First-principles data

Calculations on Pt2Ni5 (No. 166) with DFT (PBEsol) yield a lattice constant a of 2.613 Å and a lattice constant c of 42.84 Å.
Calculations on a 2D sheet of ordered WS0.5Se1.5 (No. 12) (layer number N = 1) with r2SCAN+D3(BJ) (remark: doubtful) yield an ionization energy of 5.3 eV.
With HSE06 hybrid DFT, we obtain for V_Zr[0] in ordered Zr0.25Ti0.75O2 (No. 65) (supercell of 48 atoms) (remark: doubtful) a net spin moment of the cell of 4 μB.
With LAK, we obtain for the (111) surface of C (Fd-3m) (12.4 Å film, hydrogen-capped) an electron affinity of 0.5 eV.
With revPBE, we obtain for the (001) surface of Pd2Au (Cmcm) (4.0 Å film) (remark: doubtful: it includes the strain energy of another functional's geometry) a surface energy of 1.2 J/m2.
With DFT (PBEsol), we obtain for Sr_Ba in C15 Laves phase BaRh2 (1-in-8 replacement) a substitution energy of -0.3 eV.
Calculations on Ga3SbAs2 (11-20) (No. 156) (thickness t = 4.2 Å) with DFT (PBE) yield a surface energy of 0.4 J/m2.
With DFT (PBEsol), we obtain for Pb_Bi (site 2 of 2) in a sheet of Bi2InSbS2Te4 (1-in-4 replacement) a work function of 5.3 eV.
Calculations on YSc4AlGaN7 (Cm) with DFT (PBEsol) yield a formation energy of -1.6 eV/atom.
Calculations on Au_Co in CoAl3 (No. 123) (1-in-8 replacement) with r2SCAN meta-GGA yield a density of states within about 0.4 eV of the Fermi level of 0.423 states/eV per atom.
Calculations on gamma-GaSe (R3m) with r2SCAN+D3(BJ) yield a calculated band gap of 1.3 eV. When GaSe (R3m) is measured, the band gap is 2.0 eV.
Calculations on a neutral N interstitial in RhIrO4 (Cmmm) (24-atom cell) with DFT-LDA yield a density of states within about 0.4 eV of the Fermi level of 0.424 states/eV per atom.
Calculations on L10 PdAu with r2SCAN meta-GGA yield a bulk modulus of 170 GPa.
With DFT (PBE), we obtain for ordered NbAl0.5Ga2.5 (No. 65) a formation energy of -0.3 eV/atom.
With DFT (PBEsol), we obtain for In_Sn in a sheet of HfSnMoS6 (1-in-4 replacement) a lattice constant a of 6.222 Å, a height between the outermost atoms of 2.894 Å, a mean distance from the doped site to its 6 nearest neighbours of 2.614 Å and a change in area per atom of -0.469 %.
With r2SCAN meta-GGA, we obtain for CoZn3O4 (No. 6) (remark: doubtful) a density of states within about 0.4 eV of the Fermi level of 0.042 states/eV per atom.
With DFT (PBE), we obtain for SiTe2 (110) (No. 122) (thickness t = 20.0 Å) an ionization energy of 5.4 eV.
Calculations on AlInPSb (No. 25) with DFT (PBEsol) yield an energy of mixing from In2PSb and Al2PSb in the P-4m2 structure of 8.323 meV/atom.
With PBE+rVV10L, we obtain for a 2D sheet of ordered W0.5Mo0.5S2 (No. 8) (2 ML) (remark: doubtful) an ionization energy of 5.3 eV.
With DFT (PBE), we obtain for Ag10P2S8I3Cl (Cm) a mean electron effective mass of 0.21 m_e.
Calculations on ZrSnS2Se2 (No. 156) with r2SCAN+rVV10 yield a calculated widest gap near the Fermi level of 0.741 eV and a calculated gap between filled and empty levels of 0.741 eV.
Calculations on TiWC (11-20) (No. 156) (thickness t = 4.5 Å) with DFT (PBEsol) (remark: doubtful: it includes the strain energy of another functional's geometry) yield a surface energy of 3.5 J/m2.
Calculations on the (100) surface of MoSi2-type FeAl2 (I4/mmm) (8.9 Å film) with DFT (PBEsol) (remark: doubtful) yield a surface energy of 2.8 J/m2.
Calculations on a 2D sheet of InTe (No. 194) (2 ML) with r2SCAN+D3(BJ) yield a mean distance to the nearest neighbour of 2.813 Å, a height between the outermost atoms of 14.51 Å and a mean spacing of the layers of 8.972 Å.